C6H8Cl2N2Pt (P2/c): calculated and measured properties

### Volume
| source | value | notes |
|---|---|---|
| rVV10 | 11.34 Å³/atom | calculated |
| r2SCAN+rVV10 | 11.19 Å³/atom | calculated |
| lab | 11.66 Å³/atom | 296 K, diffraction |